Simulation summary

potassium rhodium selenide KRhSe$_{2}$ [No. 160], (0001) in-plane biaxial strain of -1.5% by r2SCAN meta-GGA => average volume per atom 22.6 Å^3/atom
CaLa2Pd3 [P4/mmm] by DFT (PBEsol) => average volume per atom 22.9 Å^3/atom
magnesium palladium selenide MgPd$_{5}$Se [No. 123] by optB86b-vdW => average volume per atom 16.0 Å^3/atom
barium zinc oxide BaZn$_{2}$O$_{3}$ [No. 71] by PBEsol+D3 => average volume per atom 13.0 Å^3/atom
Bi$_{2}$TmO$_{4}$I [No. 123] by SevenNet-l3i5 (machine-learned potential) => average volume per atom 18.7 Å^3/atom; vs observed: volume = 18.01 Å³/atom (diffraction)
ordered Rb$_{0.2}$Cs$_{0.4}$K$_{0.4}$F [No. 12] by r2SCAN meta-GGA => average volume per atom 22.8 Å^3/atom
ordered AlP$_{0.25}$As$_{0.5}$Sb$_{0.25}$ [No. 160] by SOGGA => average volume per atom 23.6 Å^3/atom
RuCuBi2O6 [R3] by DFT-LDA (remark: not the ground state; doubtful) => average volume per atom 11.9 Å^3/atom